DFT results

With HSE06+D3, we obtain for NOClF4 (I4cm) (at 0.5 GPa) a change in volume of -2.311 %.

Calculations on Au9AgIn2 (I4/mmm) (I4/mmm order with 67% unlike pairs) with SevenNet-0 (machine-learned potential) yield a transverse speed of sound in a polycrystal of 0.490 km/s and an elastic Debye temperature of 62.86 K.

Calculations on Ir4AgGa3 (P4/mmm) with PET-MAD-S 1.6 (machine-learned potential) yield a volume of 14 Å³/atom.

With r2SCAN meta-GGA, we obtain for RbKS5 (Cm) a volume of 31 Å³/atom.

When GaSe (P63mc) is measured, the band gap is 3.5 eV (film, 1 layer, 77 K, scanning tunnelling spectroscopy). With DFT-LDA, we obtain for δ-GaSe (P63mc) (-2.4% uniaxial strain along [1-100]) a computed smallest direct gap of 1.034 eV.

With DFT (PBEsol), we obtain for Cd3HgZn3S7 (R3m) a volume of 22 Å³/atom.

Calculations on Mn6FeInO2 (Fm-3m) with PET-OMat-S (machine-learned potential) yield a longitudinal speed of sound in a polycrystal of 4.444 km/s, a transverse speed of sound in a polycrystal of 2.210 km/s and an elastic Debye temperature of 289.5 K.

With r2SCAN meta-GGA, we obtain for NiP2 (nickel diphosphide) (Pa-3) (keeping the PtP2 lattice) a mean distance to the nearest neighbour of 2.278 Å and a mean distance from the Ni site to its 6 nearest neighbours of 2.399 Å.